{"compound": "C4H6Ag2F6O7S2", "space_group": "#2", "method": "r2SCAN+rVV10", "atomic volume [Å3/atom]": 11.1, "measured": "volume 11.77 Å³/atom (173 K, diffraction)"}
{"compound": "YMg7Cu5", "space_group": "Imm2", "method": "r2SCAN meta-GGA", "atomic volume [Å3/atom]": 17.5}
{"compound": "NaTlFeBr5", "space_group": "#15", "method": "r2SCAN+U+rVV10", "atomic volume [Å3/atom]": 33.0}
{"compound": "Ti3IrGa2", "space_group": "#15", "method": "r2SCAN meta-GGA", "atomic volume [Å3/atom]": 15.4}
{"compound": "LaNiGa2Ge", "space_group": "#44", "method": "r2SCAN meta-GGA", "atomic volume [Å3/atom]": 18.4}
{"compound": "Ca2Pd4AuSn3", "space_group": "#115", "method": "r2SCAN meta-GGA", "atomic volume [Å3/atom]": 21.5}
{"compound": "SnN2F4", "space_group": "#2", "method": "r2SCAN+rVV10", "atomic volume [Å3/atom]": 15.6}
{"compound": "Y2Pd3PtGa4", "space_group": "#115", "method": "r2SCAN meta-GGA", "atomic volume [Å3/atom]": 18.2}
{"compound": "Cr2Ti3Sb(PO4)6", "space_group": "#1", "method": "r2SCAN+U", "atomic volume [Å3/atom]": 12.8}
{"compound": "DyZn2", "space_group": "#74", "method": "r2SCAN meta-GGA", "atomic volume [Å3/atom]": 19.5}
{"compound": "CaY2Al2", "space_group": "#127", "method": "r2SCAN meta-GGA", "atomic volume [Å3/atom]": 27.1}
{"compound": "CaAs2O6", "space_group": "C2/c", "method": "r2SCAN meta-GGA", "atomic volume [Å3/atom]": 12.0}
{"compound": "K7SrBi2B15O30", "space_group": "#155", "method": "r2SCAN meta-GGA", "atomic volume [Å3/atom]": 14.4, "measured": "volume 14.09 Å³/atom (296 K, diffraction)"}
{"compound": "LaPd6Al", "space_group": "#123", "method": "r2SCAN meta-GGA", "atomic volume [Å3/atom]": 16.6}
{"compound": "EuHfO3Cl", "space_group": "#12", "method": "r2SCAN meta-GGA", "atomic volume [Å3/atom]": 16.8}
{"compound": "ordered Cs0.5Rb0.5SnSb", "space_group": "#156", "method": "r2SCAN+rVV10", "atomic volume [Å3/atom]": 39.4}
{"compound": "MoPdPt", "space_group": "#47", "method": "r2SCAN meta-GGA", "atomic volume [Å3/atom]": 14.9}
{"compound": "CsRb2CaF5", "space_group": "#71", "method": "r2SCAN meta-GGA", "atomic volume [Å3/atom]": 21.2}
{"compound": "Hf3Ga", "space_group": "#221", "method": "r2SCAN meta-GGA", "atomic volume [Å3/atom]": 19.8}
{"compound": "C16H12CdO5", "space_group": "#13", "method": "r2SCAN+rVV10", "atomic volume [Å3/atom]": 9.7}
{"compound": "KOs2O6", "space_group": "Fd-3m", "method": "r2SCAN meta-GGA", "atomic volume [Å3/atom]": 14.3, "measured": "volume 14.25 Å³/atom (diffraction)"}
{"compound": "Si3H", "space_group": "R-3m", "method": "r2SCAN+rVV10", "atomic volume [Å3/atom]": 17.9}
{"compound": "LaGaBi2", "space_group": "#123", "method": "r2SCAN+rVV10", "atomic volume [Å3/atom]": 28.1, "measured": "LaGaBi2 (P6/mmm): volume 29.10 Å³/atom (295 K, diffraction)"}
{"compound": "PtInGa", "space_group": "Pnma", "method": "r2SCAN meta-GGA", "atomic volume [Å3/atom]": 19.7}